PBE+D3 gives a sheet of 4H-tin disulfide (4 layers) a theoretical bandgap of 1.09 eV. In the lab, bulk SnS2 (4-layer polytype, P63mc) shows a band gap of 2.22 eV (optical absorption).